Calculated properties

compound  symmetry  case  method  remark  result  expt.
Be2CdS5Zn2  R3m, #160  +3% equibiaxial strain in (11-20), other strain components zero  PBEsol  -  lowest zone-center optical phonon frequency (negative if imaginary) 44.93 cm^-1  -
Al2CuNi  Cm, #8  -  SevenNet-0 (machine-learned potential)  -  V/N 12.8 A^3/atom  -
As3GaIn4N2  Imm2, #44  -  r2SCAN+SOC  doubtful: it includes the strain energy of another functional's geometry  formation energy -0.19 eV/atom  -
F6OsRb  R-3, #148  fixed KOsF6 cell  HSE06  -  maximum atom-resolved spin moment 1.723 μB  -
CGe11  P3m1, #156  -  PBEsol  without LO-TO splitting  highest Γ-point phonon frequency 605 cm^-1  -
GaWZn2  P4/mmm, #123  -  PET-OMat-S (machine-learned potential)  -  c44 66.93 GPa; ν_VRH 0.366  -
NiSe2  P-3m1  +1.2% biaxial strain in the (0001) plane  rVV10  -  mean density of states in a window of roughly ±0.2 eV centred on EF 0.506 states/eV per atom; average vF 4.720 10⁵ m/s; energy relative to the unstrained structure 2.717 meV atom⁻¹; average in-plane stress (σxx + σyy)/2 (tensile > 0) 1.840 GPa  -
rock-salt NZr  -  -  LDA  -  mean density of states in a window of roughly ±0.2 eV centred on EF 0.322 states/eV per atom; average vF 10.45 10⁵ m/s; directionally averaged bare plasma frequency 8.989 eV; orientationally averaged ρλ figure of merit 6.548 10⁻¹⁶ Ω m²  NZr (Fm-3m): plasma energy = 8.08 eV (film, Drude-Lorentz fit to a published dielectric function)
AsO3Sc  R3m, #160  -  PBEsol  without LO-TO splitting  highest Γ-point phonon frequency 728 cm^-1  -
KS2Y  P-3m1, #164  -  revPBE0  -  photon energy at which the absorption coefficient reaches 10 μm⁻¹ 5.036 eV; reflectance R at λ = 589 nm 12.42 %; index of refraction n for 589 nm light 2.088; imaginary refractive index (589 nm) 0.000; index of refraction n for 193 nm light 2.237; imaginary refractive index (193 nm) 0.674  -
AlCuHfZn  F-43m, #216  -  LDA  -  V/N 14.6 A^3/atom  -
ZnMg3  P-6m2  -  BEEF-vdW  -  V/N 21.0 A^3/atom  -